Calculated properties

TaSiCSn in Pmm2, -0.5% strain applied along the [001] axis / DFT (PBE) / d_max from Ta to its first coordination shell 3.110 Å
IrPtRu3Si5 in P4mm / r2SCAN meta-GGA / electronic DOS in a window of about ±0.2 eV centered on the Fermi energy 0.338 states/eV per atom
ordered Ge0.875Si0.125 in P3m1, biaxially strained by +2% in the (0001) plane / DFT (PBEsol) / strain perpendicular to the (0001) plane -0.844 %
Co4LuP2 in P42/mnm / DFT (PBEsol) / elastic constant C33 382.9 GPa / elastic constant C44 123.5 GPa / ν_VRH 0.286 / polycrystalline P-wave velocity 6.279 km s⁻¹ / v_t (polycrystal) 3.438 km s⁻¹ / θ_D from elastic constants 500.8 K
MoHf3N4 in Cmmm / DFT (PBEsol) / θ_D from elastic constants 543.3 K
Ba4Y2ScGaSe10 in Cm / HSE06 hybrid DFT / calculated band gap E_g 2.01 eV
α-Ga2O3 in R-3c, biaxially strained by +1% in the (0001) plane / DFT (PBEsol) / average volume per atom 9.9 Å^3/atom [measured: unstrained Ga2O3 (C2/m): volume 10.44 Å³/atom (273 K, diffraction)]
Hg2CdTe3 in C2, +0.75% strain applied along the [100] axis / PET-OMAD-S (machine-learned potential) / E(ε) − E(0) 0.167 meV per atom / σ (uniaxial, tension positive) 0.241 GPa
LaAgNCl in R3m, biaxially strained by +2% in the (0001) plane / DFT (PBEsol) / E(ε) − E(0) 6.348 meV per atom / average in-plane stress (tensile positive) 2.636 GPa
antiperovskite InLa3C / PET-OMat-S (machine-learned potential) / formation enthalpy -0.36 eV/atom
BiPt2 in P4/nmm, biaxially strained by +1% in the (100) plane / PET-OMAD-S (machine-learned potential) / average volume per atom 19.2 Å^3/atom
Ni2PAs in P-6m2, +2% biaxial strain in the (0001) plane / PET-OMAD-S (machine-learned potential) / average volume per atom 13.3 Å^3/atom
Sr2HfNbO6 in I4/m / DFT (PBEsol) / average volume per atom 13.2 Å^3/atom
AgLiB2Si2 in P-3m1 / PET-OMat-S (machine-learned potential) / formation enthalpy 0.14 eV/atom
Sn4Au3InCu4 in P4mm, +1.6% biaxial strain in (001), no Poisson relaxation / DFT (PBE) (remark: doubtful) / E(ε) − E(0) 4.454 meV per atom
Sn3MgO4 in P4mm, pressurized to 8 GPa / PBE+D3(BJ) / unit cell dimension a 3.813 Å / c-axis lattice parameter 8.033 Å / mass density 6.319 g/cm3 / average nearest-neighbour interatomic distance 2.117 Å / d_min(Mg–first shell) 1.955 Å / d_max from Mg to its first coordination shell 1.955 Å